Computed values

## BiPdCa, thin film exposing the (100) face, thickness ≈ 11 Å, indices referred to the ordered cell, Zn substituted for the outermost Bi
r2SCAN results
DOS within ~0.2 eV of E_F: 0.491 states/eV per atom

## rammelsbergite (NiAs2) in Pnnm, (100) surface, 9.5 Å film
PBEsol results
DOS within ~0.2 eV of E_F: 0.335 states/eV per atom

## NbCaB4(11-20) slab in P6/mmm, hexagonal, film thickness 9.3 Å
HSE12s results
DOS within ~0.2 eV of E_F: 0.286 states/eV per atom

## ZnTi8Sb2(001) slab in C2/m, monoclinic, film thickness 12.7 Å
HSE06 results
DOS within ~0.2 eV of E_F: 0.713 states/eV per atom

## V3W3N4 in P4mm
r²SCAN+SOC results
DOS within ~0.2 eV of E_F: 0.436 states/eV per atom

## AlCuNiZr in P-6m2, hexagonal
LDA results
DOS within ~0.2 eV of E_F: 0.638 states/eV per atom

## GaMn3(10-10) slab in P6_3/mmc, hexagonal, film thickness 4.4 Å
r2SCAN results
remark: not the ground state
DOS within ~0.2 eV of E_F: 0.914 states/eV per atom
spin polarisation near the Fermi level: -31.64 %
maximum local spin moment: 3.327 Bohr magnetons

## Ir4Mn in I4/m, tetragonal
rev-vdW-DF2 results
remark: not the ground state
DOS within ~0.2 eV of E_F: 1.028 states/eV per atom
spin polarisation near the Fermi level: 22.66 %
maximum local spin moment: 2.697 Bohr magnetons

## Zr2AuB2 in Cmmm, (110) surface, 6.1 Å film
PBEsol results
DOS within ~0.2 eV of E_F: 0.684 states/eV per atom

## PdRhScMg, thin film exposing the (110) face, roughly 11 Å in thickness, outermost Mg sites occupied by Li
r2SCAN results
DOS within ~0.2 eV of E_F: 0.424 states/eV per atom

## Pd4Si, thin film exposing the (101) face, roughly 9 Å in thickness, outermost Pd sites occupied by Au
PBEsol results
DOS within ~0.2 eV of E_F: 0.385 states/eV per atom

## W3GaAl3Ge2 in C2, (001) surface, 6.7 Å film
r²SCAN+SOC results
DOS within ~0.2 eV of E_F: 0.550 states/eV per atom

## W2NbS5Te in Cm, monoclinic
r2SCAN results
DOS within ~0.2 eV of E_F: 0.327 states/eV per atom

## Sn2NiAuPd in P3m1, trigonal
HSE06 results
DOS within ~0.2 eV of E_F: 0.276 states/eV per atom

## ScHfIr2 in I4/mmm
HSE06 results
DOS within ~0.2 eV of E_F: 0.279 states/eV per atom
⟨v_F⟩: 7.455 10⁵ m/s

## Al4V2Y(101) slab in I4/mmm, tetragonal, film thickness 12.3 Å
SOGGA results
DOS within ~0.2 eV of E_F: 0.945 states/eV per atom

## TiCrC in R3m, (11-20) surface, 7.4 Å film
MS-B86bl results
DOS within ~0.2 eV of E_F: 0.696 states/eV per atom

## MgNi6In5 in C2/m, (100) surface, 13.1 Å film
PBEsol results
DOS within ~0.2 eV of E_F: 0.602 states/eV per atom

## VInSe2(11-20) slab in P-6m2, hexagonal, film thickness 6.6 Å
HISS results
DOS within ~0.2 eV of E_F: 0.223 states/eV per atom

## PtLaGe3(100) slab in I4mm, tetragonal, film thickness 6.7 Å
HISS results
DOS within ~0.2 eV of E_F: 0.391 states/eV per atom

## Zr2O(001) slab in P4_2/mnm, tetragonal, film thickness 4.9 Å
LDA results
DOS within ~0.2 eV of E_F: 0.758 states/eV per atom

## Sc3ZnAl3Ge2 in P-62m, (10-10) surface, 11.7 Å film
HSE06 results
DOS within ~0.2 eV of E_F: 0.244 states/eV per atom

## TiNdGe in P4/nmm, tetragonal
HSE06 results
DOS within ~0.2 eV of E_F: 1.187 states/eV per atom
spin polarisation near the Fermi level: 44.85 %
maximum local spin moment: 3.505 Bohr magnetons
measured: ordered moment 2.6 μB (for Nd, 2 K, neutron powder diffraction)

## Nb5Fe in Cmmm
MS-B86bl results
DOS within ~0.2 eV of E_F: 0.850 states/eV per atom
spin polarisation near the Fermi level: 5.82 %
maximum local spin moment: 1.205 Bohr magnetons